Calculated properties

Crystal, Space group, System, Functional, Remark, Result, lab value
PtPdNi₂SiGe₃, "Pm, #6", uniaxially strained by -1.6% along [001], rSCAN, -, density of states within about 0.2 eV of the Fermi level 0.299 states/eV per atom, -
CsNpCuS3, Cmcm, +3% uniaxial strain along [010], HSE06, -, largest spin moment on one atom 2.897 μB, -
Sr2TeCl2, R-3m, -, vdW-DF-cx, -, volume 32.2 Å³ per atom, -
Lu₂C, "P3̄m1, #164", -, PBEsol, -, volume 20.2 Å³ per atom, -
Mg₅CrNi₂O₈, "P4/mmm, #123", -, PBEsol, -, density of states within about 0.4 eV of the Fermi level 0.213 states/eV per atom; spin polarisation near the Fermi level -39.67 %; shear modulus (Hill average) 92.18 GPa; Young's modulus (Hill average) 235.1 GPa; elastic constant C11 281.1 GPa; elastic constant C12 115.9 GPa, -
RuFeZn₄, "Pmmm, #47", -, PBEsol, -, net moment 0.33 μB per atom, -
Al3BN2Sb2, Pm, -, rVV10, -, density of states within about 0.2 eV of the Fermi level 0.262 states/eV per atom, -
IrSnTe₄, "P2/m, #10", -, r²SCAN+D3(BJ), -, density of states within about 0.2 eV of the Fermi level 0.328 states/eV per atom, -
Mg₃N₂, "P3̄m1, #164", under biaxial strain of +3% in the (112̄0) plane, MACE-MPA-0 (machine-learned potential), -, volume 12.0 Å³ per atom, -
Ca₂Ta₂O₇, "Fd3̄m, #227", under biaxial strain of +2% in the (001) plane, PET-OMAD-S (machine-learned potential), -, volume 13.2 Å³ per atom, unstrained Ca2Ta2O7 (Fd-3m): volume = 12.67 Å³/atom (diffraction)
In₂PAs, "P3m1, #156", -, r2SCAN, -, computed band gap 0.50 eV, -
TiCr₂VC₂, "P6₃/mmc, #194", -, OFR2, doubtful, computed band gap 0.00 eV, -
CsSrBi, "P4/nmm, #129", pressure: 3 GPa, SevenNet-l3i5 (machine-learned potential), -, volume 43.0 Å³ per atom, -
CaHfN₂, "P4/nmm, #129", -, HSE06, -, volume 15.6 Å³ per atom, -
Ca4NiS6, R-3c, -, PBEsol, -, elastic constant C33 96.85 GPa; elastic constant C44 21.66 GPa; Poisson's ratio (Hill average) 0.296; longitudinal speed of sound in a polycrystal 5.240 km/s; transverse speed of sound in a polycrystal 2.819 km/s; elastic Debye temperature 344.1 K, -
Al3GaBP5, Cm, "+2% uniaxial strain along [001], other dimensions held", GFN1-xTB (tight binding), -, "energy relative to the unstrained cell 2.957 meV/atom; uniaxial stress, positive in tension 2.403 GPa", -
CaLaSeS, P4mm, -, PBEsol, -, volume 25.0 Å³ per atom, -
SrCa₂TeN₄, "Pmn2₁, #31", -, HSE06, -, volume 18.3 Å³ per atom, -
TaIrCo₄, "F4̄3m, #216", -, HSE06, -, density of states within about 0.2 eV of the Fermi level 0.449 states/eV per atom; spin polarisation near the Fermi level -80.11 %; largest spin moment on one atom 2.144 μB, -
Rb2SI4, I4/mmm, -, rSCAN, -, volume 46.8 Å³ per atom, -
Ta₃Ge, "I4̄, #82", -, PET-MAD-S 1.6 (machine-learned potential), -, volume 17.2 Å³ per atom, -
Ca₅MgSe₆, "P6̄2m, #189", -, HSE06, -, computed band gap 3.20 eV, -
Na₂MnTeO₆, "R3, #146", magnetic moments reversed on every other (101̄1) plane, PBEsol, -, net moment 0.00 μB per atom, -
C₃H₆N₁₀O₃, "P1, #1", pressure: 8 GPa, rVV10, doubtful, mean electron mass 4.58 electron masses, -
Ag₇Pt, "C2/m, #12", -, r2SCAN, -, density of states within about 0.2 eV of the Fermi level 0.288 states/eV per atom; shear modulus (Hill average) 34.10 GPa; Young's modulus (Hill average) 93.29 GPa; Poisson's ratio (Hill average) 0.368; longitudinal speed of sound in a polycrystal 3.744 km/s; transverse speed of sound in a polycrystal 1.712 km/s, -
CsNbS₂, "P6̄m2, #187", -, r2SCAN, -, hole mass (harmonic mean over directions) 0.460 m_e; shear modulus (Hill average) 45.68 GPa; Young's modulus (Hill average) 113.5 GPa; elastic constant C11 138.4 GPa; elastic constant C12 49.80 GPa, -
Ga₂TeSe, "Ima2, #46", under biaxial strain of +1.5% in the (001) plane, PBEsol, -, "energy relative to the unstrained cell 2.115 meV/atom; mean in-plane stress, positive in tension 1.012 GPa", -
C7H8Cl2O4, C2, at 2 GPa, HSE06+D3, -, volume 10.0 Å³ per atom, "C7H8Cl2O4 (C2) at ambient pressure: volume = 11.42 Å³/atom (100 K, diffraction)"
Ni₂Se, "Cmcm, #63", -, MS-PBEl, -, density of states within about 0.2 eV of the Fermi level 1.023 states/eV per atom, -
C6H5I2N, P212121, +2% biaxial strain in the (010) plane, CHGNet 0.3.0+D3(BJ) (machine-learned potential), doubtful: it relaxed to a cell whose proportions differ from the given one's by over 8%, volume 14.4 Å³ per atom, "unstrained C6H5I2N (P212121): volume = 14.58 Å³/atom (200 K, diffraction)"
Ga₄Bi₃Sb, "I4mm, #107", -, PBEsol, -, density 8.434 g/cm³; mean distance to the nearest neighbour 2.875 Å; lattice constant a 6.532 Å; lattice constant c 9.483 Å; mean distance from the Ga site to its 12 nearest neighbours 3.314 Å, -
Ni₂InSn₃, "P4₂/mcm, #132", -, PET-OMat-S (machine-learned potential), -, energy of formation -0.19 eV per atom, -